Computed values

r2SCAN+U predicts that SrCa3Cr4O8 [P4/mmm, #123] has a mean atomic volume of 12.5 Å³/atom.
r2SCAN gives beryllium carbonate (BeCO3) [R-3c, #167] a mean atomic volume of 7.1 Å³/atom.
r2SCAN+rVV10 gives AgNiPS4 [Pna2_1, #33] an E_form of -0.27 eV/atom.
r2SCAN+rVV10 predicts that the (102) surface of ordered Mg0.5Zn0.5S [I-42d, #122] has an ionisation energy of 6.53 eV.
r2SCAN gives Mo7Si3 [P42/mmc] a ρ_calc of 8.66 g/cm3, an energy above the convex hull of competing phases of 95 meV atom⁻¹, a cohesive energy (E_coh) of 5.60 eV/atom and an electronic DOS g(EF) of 0.56 per eV per atom.
r2SCAN gives Ti3Ir8Ga [P4/mmm, #123] a ρ_calc of 16.99 g/cm3, an energy above the convex hull of competing phases of 7 meV atom⁻¹, a cohesive energy (E_coh) of 6.96 eV/atom and an electronic DOS g(EF) of 0.34 per eV per atom.
r2SCAN predicts that Ru2OsO6 [P4_2/mnm, #136] has a ρ_calc of 8.54 g/cm3, an energy above the convex hull of competing phases of -5 meV atom⁻¹, a cohesive energy (E_coh) of 5.36 eV/atom and an electronic DOS g(EF) of 0.42 per eV per atom.
r2SCAN predicts that Sc4Si3 [I-43d, #220] has an E_form of -0.77 eV/atom.
r2SCAN gives Mn2CoPd [Fm-3m, #225] a shear modulus of elasticity of 74 GPa and a tensile modulus of 192 GPa.
r2SCAN predicts that YScZrO5 [P2_1/c, #14] has a mean atomic volume of 12.6 Å³/atom.
r2SCAN gives the (112) surface of Fe3Ge [I4/mmm] a WF of 4.66 eV.
r2SCAN gives MnFe2S4 [I-4] a theoretical energy gap of 0.68 eV.
r2SCAN gives NiGa2ZrN4 [Cm] a ρ_calc of 6.17 g/cm3, an energy above the convex hull of competing phases of 111 meV atom⁻¹, a cohesive energy (E_coh) of 5.14 eV/atom and an electronic DOS g(EF) of 0.05 per eV per atom.
r2SCAN+U gives Zn4FeScO7 [P6_3/mmc, #194] a mean atomic volume of 11.7 Å³/atom.
derived from a Pourbaix diagram (r2SCAN, with tabulated energies of ions and oxides) predicts that mackinawite (iron(II) sulfide) [P4/nmm, #129] has a highest energy above the Pourbaix hull per Fe atom at pH 0 for potentials from −0.2 to 0.2 V of 0.81 eV.
r2SCAN predicts that Sr3Y2Si3 [Pc, #7] has a ρ_calc of 3.57 g/cm3, an energy above the convex hull of competing phases of 33 meV atom⁻¹, a cohesive energy (E_coh) of 4.05 eV/atom and an electronic DOS g(EF) of 0.30 per eV per atom.
r2SCAN predicts that vanadyl phosphate (VPO5) [P2_1/m, #11] (without spin polarization) has a ρ_calc of 2.91 g/cm3 and a cohesive energy (E_coh) of 5.42 eV/atom.
r2SCAN+U predicts that BaFe6O10 [F23] has a magnetic moment of 0.00 μB per atom.
r2SCAN predicts that Sc3MgSi [P4/nmm] has a ρ_calc of 2.90 g/cm3, an energy above the convex hull of competing phases of 83 meV atom⁻¹, a cohesive energy (E_coh) of 4.06 eV/atom and an electronic DOS g(EF) of 0.79 per eV per atom.
r2SCAN gives MnScO3 [Cc, #9] an energy of the lowest non-altermagnetic order relative to the lowest altermagnetic order of -14.6 meV per magnetic atom.
r2SCAN gives LiBa6Ru2Nb8O30 [Amm2] a ρ_calc of 5.89 g/cm3, an energy above the convex hull of competing phases of 35 meV atom⁻¹, a cohesive energy (E_coh) of 6.33 eV/atom and an electronic DOS g(EF) of 0.06 per eV per atom.
r2SCAN predicts that VCrRh2 [I4/mmm, #139] has an E_form of -0.26 eV/atom.
r2SCAN predicts that TaCo3Ru4 [Im-3m, #229] (without spin polarization) has an E_form of 0.33 eV/atom.
r2SCAN+rVV10 predicts that LaBi3O6 [Ia-3, #206] has an E_form of -1.87 eV/atom.